Simulation summary

With r2SCAN, we obtain for Si3GeTa2 in F222 a formation energy of 0.30 eV/atom.
Calculations on trigonal Pb₃C₂Ge in P3m1 (+0.75% biaxial strain parallel to (0001)) with PBE yield a lattice strain perpendicular to the (0001) planes of -0.467 %.
Calculations on monoclinic CdSr₃F₈ in C2/m with PBEsol yield an electron effective mass m* of 0.64 m₀.
Calculations on monoclinic Ag₂CoSn in Pm (FM spin arrangement) with r2SCAN+rVV10 (remark: doubtful: it includes the strain energy of another functional's geometry) yield a formation energy of 0.21 eV/atom.
Calculations on GeBi2S2Te2 in Imm2 with PBE yield an atomic volume of 31.0 Å3/atom.
With PBE, we obtain for phenacite-type germanium nitride (relaxed from P63/m) a softest optical mode frequency at q = 0 (negative if unstable) of 106.2 cm^-1, a ⟨ε∞⟩ of 5.201 and a polarization-averaged long-wavelength refractive index of 2.280. Experiment gives Ge3N4 (Fd-3m) a refractive index of 2.4 (Brillouin scattering combined with laser ultrasonics).
Calculations on trigonal TlAuSnF₆ in P3m1 with AM05 yield a mh* (harmonic average over directions) of 5.138 m₀.
Calculations on monoclinic SnGe₃Se₃Te in Pm with rev-vdW-DF2 yield a lattice constant a of 4.646 Å, a lattice parameter b of 4.000 Å, a c lattice constant of 11.16 Å, a calculated density of 5.615 g/cm^3, an average distance from each atom to its closest neighbor of 2.658 Å and a lattice parameter β (conventional cell) of 90.54 deg.